formula  space group  case  experiment  method  calculated band gap [eV]
LiRuF6  P312  +3% (11-20) biaxial strain, out-of-plane dimension fixed  -  PBEsol  1.0
zinc-blende gallium arsenide  -  -  band gap = 1.4 eV (zincblende)  LDA+SOC  0.2
YAuO2  R-3m  -  -  PBEsol  2.5
Ti2CuIn  P4/mmm  -  -  HISS  0.0
indium nitride  F-43m  -  band gap = 0.61 eV (zincblende, direct)  HSEsol  0.4
Pd3FeCu2  P4/mmm  -  -  HSE06  0.0
In3AlP3Bi  R3m  -  -  PBEsol  0.0
Al7P6As  R3m  -  -  PBEsol0  2.5
wurtzite aluminum antimonide  -  biaxial ε_∥ = -1.5%, (0001) plane  unstrained AlSb (F-43m): band gap = 1.6 eV  PBEsol  0.9
ZrZnCoAl  F-43m  -  -  HSE06  0.3
Nb2PtNi  P4/mmm  -  -  HSE06  0.0
PbCdS2  P3m1  on the lattice of PbCdSe2  -  HSE06  1.8
low quartz (silica)  -  -  band gap = 8.9 eV (α-quartz)  HSE06  7.6
InAl4N5  Imm2  -  Al0.8In0.2N (alloy, P63mc): band gap = 4.24 eV (film, along c, 300 K, spectroscopic ellipsometry)  HSE06  3.4
V3Al  P4/mmm  -2.4% (100) biaxial strain, out-of-plane dimension fixed  unstrained V3Al (phase not stated): band gap = 0 eV (a metal, no gap)  r2SCAN  0.0
W2Ru5Ag  Amm2  -  -  SOGGA  0.0